First-principles data

Calculations on tetragonal Nb8TeSe3 (I4mm) with HISS (remark: doubtful: it includes the strain energy of another functional's geometry) yield an energy of mixing from Nb2Se and Nb2Te in the P4/nmm structure of 0.974 meV/atom.
Calculations on orthorhombic barium orthostannate (Pbam) with PBEsol (remark: without LO-TO splitting) yield a highest zone-center phonon of 564 cm⁻¹.
With PET-OMAD-S (machine-learned potential), we obtain for tetragonal KTlBr2 (P4/mmm) a volume of 35.1 Å³ per atom.
With PBEsol, we obtain for cubic silicon nitride (remark: without LO-TO splitting) a highest zone-center phonon of 955 cm⁻¹. Measurements on Si3N4 (P63/m) find a highest zone-centre phonon of 1047 cm⁻¹ (Raman).
With HSE06, we obtain for monoclinic SrCa3O8 (P2) a highest zone-centre vibration of the computed cell of 956.5 cm⁻¹ and an energy of mixing from SrO2 and CaO2 in the C2/c structure of 11.74 meV/atom.
Calculations on cubic molybdenum (Im-3m) (uniaxially strained by -1% along [110]) with r2SCAN yield a phonon-limited resistivity at 300 K of 5.3 μΩ cm. In the lab, unstrained Mo (Im-3m) shows a resistivity of 5.2 μΩ cm (bulk).
With PBEsol, we obtain for monoclinic Sb4SeTe5 (C2/m) a lowest optical phonon at the zone centre (negative if imaginary) of -40.28 cm⁻¹.
Calculations on orthorhombic cadmium diphosphide (uniaxially strained by -1% along [010]) with r2SCAN yield a lowest optical phonon at the zone centre (negative if imaginary) of 57.62 cm⁻¹, a mean electronic relative permittivity of 8.764 and a long-wavelength refractive index (mean over directions) of 2.960. In the lab, unstrained CdP2 (P43212) shows a refractive index of 3.422 (single crystal, at 632.8 nm, in the basal plane, 293 K). In the lab, unstrained CdP2 (tetragonal) shows an electronic permittivity of 7.7 (single crystal, along c, 300 K, infrared reflectivity oscillator fit).
Calculations on tetragonal GePdNi2Si2 (P4mm) (constrained to the PtPdNi2Si2 lattice) with r2SCAN yield a mean distance to the nearest neighbour of 2.385 Å and a mean distance from the Ge site to its 13 nearest neighbours of 2.772 Å.
Calculations on MgHg2MnTe4 (P-4m2) with HSE06 (remark: not the ground state; without LO-TO splitting) yield a highest zone-center phonon of 265 cm⁻¹.
With PET-OMat-S (machine-learned potential), we obtain for rhombohedral Cu3InSnSe2 (R-3m) (remark: without LO-TO splitting) a highest zone-center phonon of 259 cm⁻¹.
Calculations on trigonal InAl3N2As2 (P3m1) with r2SCAN-L yield a formation energy of -0.48 eV per atom.
Calculations on NiAuSn (I4/mmm) (+1.5% uniaxial strain along [100]) with SCAN+rVV10 yield a density of states within about 0.2 eV of the Fermi level of 0.665 states/eV per atom.
With rVV10+SOC, we obtain for hexagonal VMoSe2Te2 (P-6m2) a density of states within about 0.2 eV of the Fermi level of 0.278 states/eV per atom, a largest spin moment on one atom of 0.891 μB and a largest orbital moment on one atom, in size of 0.002 μB.
With HSE06, we obtain for tetragonal TaHfW3 (I4mm) (remark: doubtful: it includes the strain energy of another functional's geometry) a formation energy of 0.05 eV per atom.
With r2SCAN, we obtain for monoclinic Ba6Se3Te2S (C2/m) a volume of 38.5 Å³ per atom.
With MS-B86bl, we obtain for trigonal VTaNbC3 (P-3m1) (constrained to the TiTaNbC3 lattice) a density of states within about 0.4 eV of the Fermi level of 0.433 states/eV per atom.
Calculations on orthorhombic V2NiSi2 (Immm) with optPBE-vdW yield a volume of 12.9 Å³ per atom.
With PET-OMAD-S (machine-learned potential), we obtain for orthorhombic LaAg2ZnIn (Cmcm) (remark: doubtful: it relaxed to a cell whose proportions differ from the given one's by over 8%) a volume of 22.1 Å³ per atom.
With PBEsol, we obtain for orthorhombic Lu2Pd2Si (Immm) a transverse speed of sound in a polycrystal of 1.926 km/s and an elastic Debye temperature of 243.0 K.
With r2SCAN, we obtain for tetragonal BaPdSnSi2 (I4mm) (strained +3% in shear between [001] and [110]) (remark: without LO-TO splitting) a highest zone-center phonon of 280 cm⁻¹.
With HSE12+SOC, we obtain for tetragonal YRu2GeSi (I4mm) (+2% biaxial strain parallel to (001)) (remark: doubtful: the average over energy may be far from the value at the Fermi level itself, and can even change the other way) a density of states within about 0.2 eV of the Fermi level of 0.324 states/eV per atom.
With HSE06, we obtain for tetragonal Au2NiSn (P4/mmm) a density of states within about 0.2 eV of the Fermi level of 0.361 states/eV per atom and a mean Fermi velocity of 9.066 10⁵ m/s.
Calculations on YVS4 (P-1) with r2SCAN+D3(BJ) (remark: doubtful) yield a hole mass (harmonic mean over directions) of 1.521 m_e.